Mg4PbGe in P4/mmm was studied in PET-OMAD-S (machine-learned potential), where its shear modulus (Hill average) equals 29.88 GPa, its Young's modulus (Hill average) equals 72.50 GPa, its highest zone-centre vibration of the computed cell equals 293.9 cm⁻¹, its energy of mixing from Mg2Pb and Mg2Ge in the Fm-3m structure equals 19.57 meV/atom, its Poisson's ratio (Hill average) equals 0.213 and its longitudinal speed of sound in a polycrystal equals 4.333 km/s.
hexagonal magnesium titanium boride (Mg₃TiB₈) in #191 was studied in r2SCAN meta-GGA, where its density of states within about 0.4 eV of the Fermi level equals 0.259 states/eV per atom.
cubic intermetallic Pt₇Li in #225 (in the Pt₇Cu lattice) was studied in DFT-LDA, where its density of states within about 0.2 eV of the Fermi level equals 1.069 states/eV per atom.
Within SevenNet-l3i5 (machine-learned potential), trigonal TaMoCAs in #156 is found to have a volume of 13.8 Å³/atom.
As measured, unstrained BP (F-43m) has a band gap of 2.0 eV (300 K). zincblende BP ((001) biaxial strain, ε = -3%) was studied in GW (G0W0 from PBE), where its calculated band gap equals 1.50 eV.
L11 PtCu ((0001) in-plane biaxial strain of +3%, no out-of-plane cell relaxation) was studied in MEAM (force field) (remark: without LO-TO splitting), where its highest zone-center phonon frequency equals 145 cm-1.
Within DFT (PBEsol), L12 MgAg₃ ((001) in-plane biaxial strain of -2.4%, no out-of-plane cell relaxation) (remark: doubtful) is found to have an energy relative to the unstrained cell of 13.17 meV/atom.
When TaGeSi (P6222) is measured, the resistivity is 60 μΩ cm (298 K). Within r2SCAN meta-GGA, tetragonal TaGeSi in #107 is found to have a phonon-limited resistivity at 300 K of 10.1 μΩ cm.